DFT results

G0W0 with spin-orbit coupling gives Li4CdP2 [R3m] a computed Eg of 2.02 eV.
r2SCAN meta-GGA gives ClMoNa3O4 [No. 129] a computed Eg of 4.80 eV.
HSE06 hybrid DFT gives Cs2F3KO3W [No. 160] a computed Eg of 6.14 eV.
HSE06 hybrid DFT predicts that P2Zn [No. 33] has a computed Eg of 2.17 eV. In experiments on P2Zn (black modification (type 2)), the band gap is 1.6 eV (single crystal, 2 K, from C exciton series, E parallel to c).
HSE06 hybrid DFT predicts that NiHfSe2 [P3m1] has a computed Eg of 0.55 eV.
HSE06 hybrid DFT predicts that AsIrTe [No. 198] has a computed Eg of 1.48 eV.
HSE06+D3 gives KLuMgS3 [No. 63] a computed Eg of 3.81 eV.
r²SCAN+rVV10 gives Sr2Pd2In [C2/c] a computed Eg of 0.00 eV.
HSE06 hybrid DFT predicts that Cl6Cs2TlY [No. 225] has a computed Eg of 5.01 eV.
HSE06 hybrid DFT gives SbO(PO4) [C2/c] a computed Eg of 4.94 eV.
r2SCAN meta-GGA predicts that N2Pa [No. 225] has a computed Eg of 0.00 eV.
HSE06 hybrid DFT gives Ni2P3S [No. 2] a computed Eg of 1.24 eV.
HSE06 hybrid DFT predicts that AgAs2Li5 [No. 59] has a computed Eg of 0.52 eV.
HSE06 hybrid DFT gives Ba2O6SnTi [No. 99] a computed Eg of 4.10 eV.
r2SCAN meta-GGA predicts that KNi2S3 [No. 166] has a computed Eg of 0.75 eV.
HSE06 hybrid DFT gives BBe2CuS4 [No. 26] a computed Eg of 3.73 eV.
G0W0 with spin-orbit coupling gives BiAsO3 [Cc] a computed Eg of 4.18 eV.
r2SCAN meta-GGA gives H3Li2Na [No. 36] a computed Eg of 4.44 eV.
HSE06 hybrid DFT predicts that Ge2SiO6 [C2] has a computed Eg of 6.07 eV.
HSE06 hybrid DFT gives B2NaO6Ta [No. 147] a computed Eg of 4.64 eV.
DD-r²SCANH with spin-orbit coupling gives O13Re2S2 [No. 57] a computed Eg of 4.79 eV.
r²SCAN+rVV10 predicts that chalcopyrite As2CdSi [No. 122] has a computed Eg of 1.15 eV. As measured, it has a band gap of 1.55 eV.
HSE06 hybrid DFT gives SrAgAsO4 [Cmcm] a computed Eg of 3.18 eV.
HSE06 hybrid DFT predicts that Bi(C2O4)(OH) [Pnma] has a computed Eg of 4.36 eV.